DFT (r2SCAN) predicts that AlH5Sr (Pnma, No. 62) has a net magnetic moment μ of 0.00 μB/atom.
the study of adsorption in HSE06 (starting from r2SCAN's structures) predicts that the (101) facet of As3PbPd4 (Imm2, No. 44) has a CO adsorption energy (HSE06) of -0.56 eV.
r2SCAN+rVV10 gives the (111) facet of CuInMgTe3 (Cm, No. 8) an E_surf of 0.53 J m⁻².
DFT (r2SCAN) predicts that interstitial H in LaMg12 (I4/mmm) (remark: in a cell of 13 atoms) has an E_b of one added H atom of 0.09 eV and a relaxation volume of one H interstitial of 1.4 Å3.
As measured, AsPd2 (Cmc21) has a volume of 14.98 Å³/atom (diffraction). DFT (r2SCAN) gives AsPd2 (P-62m, No. 189) a V/N of 15.6 Å³ per atom.
DFT (r2SCAN) predicts that MoO4Zr (I4_1/amd, No. 141) has a volumetric mass density of 6.63 g/cm^3, an energy relative to the most stable decomposition products of 128 meV per atom and a crystal binding energy relative to isolated atoms of 6.58 eV atom⁻¹.
DFT (PBEsol) gives the (111) facet of Au3Zr2 (P4/nmm, No. 129) an E_surf of 1.59 J m⁻².
DFT (LDA) predicts that NbPdSi (Pnma, No. 62) has a shear modulus of elasticity of 94 GPa and a Young's modulus of 247 GPa.
derived from HSE06, and from the study of doping limits (r2SCAN+rVV10, against HSE06's band edges) predicts that CdMg2Te3 (Cc, No. 9) has an energy span from the hole-doping limit to the electron-doping limit of 2.31 eV.
DFT (r2SCAN) gives Fe3Ga3Mn2 (Pmmm, No. 47) a V/N of 13.1 Å³ per atom.
DFT (r2SCAN) gives Co8Fe3Ga4Sc (R-3m, No. 166) a maximum local magnetic moment of 2.95 μB, a magnetisation μ_0M of 0.97 T, an absolute DOS spin polarization at E_F of 16 % and a FM stabilisation energy against the most favourable competing order of 9 meV per magnetic atom.
As measured, BaBiO3 (orthorhombic) has a density of 7.88 g/cm³. hybrid DFT (HSE06) gives low-temperature monoclinic BaBiO3 (P21/c) a calculated smallest direct gap of 2.06 eV, a calculated E_g (with SOC) of 0.81 eV, a volumetric mass density of 7.97 g/cm^3 and an energy relative to the most stable decomposition products of -15 meV per atom.